Calculated properties

Task: estimate the r2SCAN result for V5SiB2 in I4/mcm.
Answer: mean atomic volume 11 A^3/atom
Measurements on it find a volume of 11.38 Å³/atom (diffraction).

Q: What does r2SCAN give for TiTaC in P3m1?
A: The mean atomic volume is 13 A^3/atom.